When a neutral Ga monovacancy (site 1 of 3) in Ga3Ba4Ge (Pmm2, #25) (32 atoms per supercell) is calculated with DFT-PBEsol, the density of electronic states g(E) within roughly 0.4 eV on either side of the Fermi level is 0.900 states/eV per atom.

We ran BEEF-vdW on the Ni2Pt2CoMn(001) surface (P2/m, #10) (t_film = 6.3 Å) and found that its total magnetic moment per atom is 1.31 μ_B/atom.

We ran hybrid DFT (HSE06) on the (100) surface of YRuSn3 (I4mm) (7.0 Å film) (remark: doubtful: it includes the strain energy of another functional's geometry) and found that its E_surf is 0.94 J m-2.

We ran hybrid DFT (HSE06) on a neutral Cu monovacancy in CuPd3SrB (P6/mmm, #191) (36-atom supercell, elemental reference states) (remark: doubtful: it includes the strain energy of another functional's geometry) and found that its E_f is 0.91 eV.

When RhPd5 (P4/mmm) is calculated with OFR2, the density of electronic states g(E) within roughly 0.2 eV on either side of the Fermi level is 1.987 states/eV per atom.

When the Pd3Ir2(10-11) surface (R-3m, #166) (t_film = 4.7 Å) is calculated with SevenNet-l3i5 (machine-learned potential), the E_surf is 1.36 J m-2.

When Ga3In4As2Sb5 (P1, #1) is calculated with DFT-PBEsol, the unit cell dimension a is 4.011 Å, the b-axis length is 9.047 Å and the c-axis length is 10.31 Å.

When Mn substituting for Ru in RuHf2Si2 (C2/m, #12) (1 out of 6) is calculated with hybrid DFT (HSE06), the substitution energy E_sub is 2.67 eV.

When the NiRbBr3(11-20) surface (P63/mmc, #194) (t_film = 7.2 Å) is calculated with hybrid DFT (HSE06) (remark: not the ground state), the CBM depth below vacuum is 3.26 eV.

When Ca2CuNiSi4 (Imm2) is calculated with DFT (r2SCAN), the mean atomic volume is 17.7 A^3/atom.

We ran DFT (r2SCAN) on the (001) surface of Ta2Pd (P4/nmm) (9.3 Å film) and found that its avg. NN distance rNN is 2.750 Å, its separation of the film's two opposite outermost atomic planes is 7.516 Å and its shortest interatomic distance is 2.724 Å.

When Fe substituting for Co in Sn4CoMn (C2/m, #12) (1 out of 4) is calculated with DFT-PBEsol (remark: doubtful), the substitution energy E_sub is 0.16 eV.

We ran DFT (r2SCAN) on ScFe4As2 (P42/mnm) (remark: doubtful) and found that its mean atomic volume is 14.4 A^3/atom.

We ran DFT (r2SCAN) on the (110) surface of Sc3BC3 (P4/mmm) (7.0 Å film) and found that its density of electronic states g(E) within roughly 0.2 eV on either side of the Fermi level is 0.118 states/eV per atom.

When the SrCsSbBr6(11-20) surface (P312, #149) (t_film = 11.4 Å) is calculated with PET-MAD-S 1.6 (machine-learned potential), the E_surf is 0.16 J m-2.

When Ag substituting for Cd in NaCuCdS2 (P3m1) (1 in 9) is calculated with DFT (r2SCAN) (remark: doubtful), the substitution energy E_sub is 0.79 eV.

When AuCu3-type Al3U is calculated with DFT-PBEsol (remark: not the ground state), the mean atomic volume is 18.8 A^3/atom. Measurements on Al3U (Pm-3m) find a volume of 19.23 Å³/atom (diffraction).

When Cl substituting for Se (3-fold site) in Ga2Se3 (I41md) (1 in 24) is calculated with PBEsol+D3 (remark: doubtful: it includes the strain energy of another functional's geometry), the substitution energy E_sub is 0.63 eV.

When the AuKO2(100) surface (Cmcm, #63) (t_film = 4.3 Å) is calculated with r²SCAN+D4, the CBM depth below vacuum is 1.62 eV.

When Cd substituting for Al in AlBa3O5 (I4/mcm, #140) (1 out of 8) is calculated with vdW-DF-cx (remark: doubtful: it includes the strain energy of another functional's geometry), the substitution energy E_sub is 7.43 eV.

When a neutral Au vacancy in ScNi2Au (P4/mmm) (32-atom cell, from the pure elements) is calculated with hybrid DFT (HSE06) (remark: doubtful: it includes the strain energy of another functional's geometry), the E_f is 1.93 eV.

When In substituting for Ir in Ba4IrO6 (R-3c) (1 in 4) is calculated with DFT (r2SCAN), the calculated largest Eg near the Fermi energy is 1.789 eV and the calculated E_gap (HOMO-LUMO) is 0.000 eV.

When Mo substituting for W (site 4 of 4) in W7Nb (P4/mmm, #123) (1 out of 28) is calculated with rev-vdW-DF2 (remark: doubtful: it includes the strain energy of another functional's geometry), the substitution energy E_sub is -0.02 eV.

When the ZnMnCr2F8(100) surface (C2/m, #12) (t_film = 6.8 Å) is calculated with r²SCAN+rVV10 (remark: not the ground state), the CBM depth below vacuum is 2.94 eV.

When CuAu4 (I4/m, #87) is calculated with EAM (force field), the lowest optical-branch frequency at the BZ center (negative for an imaginary mode) is 71.90 cm-1.

We ran hybrid DFT (HSE06) on Co substituting for Cu (next to 8 Al and 3 Ni) in Al9Cu4Ni2 (P-3m1, #164) (1 out of 12) and found that its density of electronic states g(E) within roughly 0.4 eV on either side of the Fermi level is 0.161 states/eV per atom.

We ran PET-OMAD-S (machine-learned potential) on Al3Ir2La2 (C2/m, #12) and found that its mean atomic volume is 20.4 A^3/atom.

We ran DFT (r2SCAN) on Mo substituting for Cr in CuPt9Cr2 (P4/mmm, #123) (1 out of 8) (remark: doubtful: it includes the strain energy of another functional's geometry) and found that its substitution energy E_sub is -0.26 eV.

When Ga4Ge4TeS3 (Pm, #6) is calculated with r²SCAN+D3(BJ), the direction-averaged hole mass mh (harmonic mean) is 0.209 m₀ and the GaGeTe–GaGeS mixing energy (R-3m endmembers as reference) is 8.627 meV per atom.

We ran r²SCAN+SOC on the (110) surface of MgTi4Rh5 (P4/mmm) (8.8 Å film) and found that its density of electronic states g(E) within roughly 0.2 eV on either side of the Fermi level is 0.512 states/eV per atom.

When MgCa3O8 (R-3, #148) is calculated with r²SCAN+rVV10 (remark: doubtful: it includes the strain energy of another functional's geometry), the ΔHf is -2.12 eV per atom.

We ran DFT-PBEsol on ZrTiSi (P4/nmm) (remark: without LO-TO splitting) and found that its maximum zone-center phonon frequency (no LO-TO splitting) is 357 cm-1.